Calculated properties

delafossite AgInO2 (space group R-3m)
functional: revTPSS
cell volume per atom: 15 Å^3/atom
experimental value: volume 14.63 Å³/atom (diffraction)

chalcopyrite AgInSe2 (space group I-42d)
functional: AM05
cell volume per atom: 28 Å^3/atom
experimental value: volume 27.27 Å³/atom (diffraction)

Pb5Ge3O11 (lead germanate) (space group P3, #143)
functional: revPBE
cell volume per atom: 19 Å^3/atom
experimental value: volume 16.76 Å³/atom (diffraction)

LuCo3 (space group R-3m, #166)
functional: RPBE
cell volume per atom: 15 Å^3/atom

CsVO3 (cesium metavanadate) (space group Pbcm, #57)
functional: MS2
cell volume per atom: 20 Å^3/atom
experimental value: volume 19.11 Å³/atom (diffraction)

SrAl2O4 (space group P21)
functional: HSE06
cell volume per atom: 14 Å^3/atom
experimental value: volume 13.71 Å³/atom (diffraction)

B1 holmium nitride
functional: BEEF-vdW
cell volume per atom: 15 Å^3/atom
experimental value: volume 14.44 Å³/atom (diffraction)

anglesite (lead(II) sulfate)
functional: optB88-vdW
cell volume per atom: 13 Å^3/atom

C14 ScMn2 (space group P6_3/mmc, #194)
functional: optB88-vdW
cell volume per atom: 14 Å^3/atom

ZnSnSb2 (zinc tin antimonide) (space group I-42d, #122)
functional: PBEsol
cell volume per atom: 31 Å^3/atom

FeSi-type chromium monosilicide
functional: revPBE+D3
cell volume per atom: 11 Å^3/atom
experimental value: volume 12.33 Å³/atom (diffraction)

double perovskite Ca2InNbO6
functional: r2SCANh
cell volume per atom: 12 Å^3/atom
experimental value: volume 12.52 Å³/atom (diffraction)

ZrS3 (zirconium trisulfide) (space group P2_1/m, #11)
functional: LDA
cell volume per atom: 20 Å^3/atom

senarmontite (antimony(III) oxide)
functional: r2SCAN0
cell volume per atom: 18 Å^3/atom
experimental value: volume 17.17 Å³/atom (diffraction)

melilite-type Ca2ZnSi2O7
functional: revPBE
cell volume per atom: 14 Å^3/atom
experimental value: volume 12.80 Å³/atom (diffraction)

EuMg2Sb2 (space group P-3m1, #164)
functional: LDA
cell volume per atom: 27 Å^3/atom
experimental value: volume 29.49 Å³/atom (diffraction)

B20 rhenium monosilicide
functional: RPBE
cell volume per atom: 14 Å^3/atom
experimental value: volume 13.61 Å³/atom (diffraction)

MnBr2 (manganese bromide) (space group P-3m1, #164)
functional: rVV10
cell volume per atom: 27 Å^3/atom

Li2PbGeS4 (space group I-42m, #121)
functional: HSEsol
cell volume per atom: 20 Å^3/atom

Ni3S4 (space group Fd-3m)
functional: PBE
cell volume per atom: 15 Å^3/atom
experimental value: volume 16.05 Å³/atom (diffraction)

Heusler Co2FeGe
functional: revPBE
cell volume per atom: 12 Å^3/atom

Ag2In2GeSe6 (space group Cc, #9)
functional: rev-vdW-DF2
cell volume per atom: 26 Å^3/atom
experimental value: volume 25.76 Å³/atom (diffraction)

K3Cu3Th2S7 (space group Cmcm, #63)
functional: HSE06+D3
cell volume per atom: 22 Å^3/atom
experimental value: K3Cu3Th2S7 (Pbcn): volume 23.32 Å³/atom (273 K, diffraction)

Be4B (space group P4/nmm)
functional: optB86b-vdW
cell volume per atom: 8 Å^3/atom
experimental value: volume 8.00 Å³/atom (diffraction)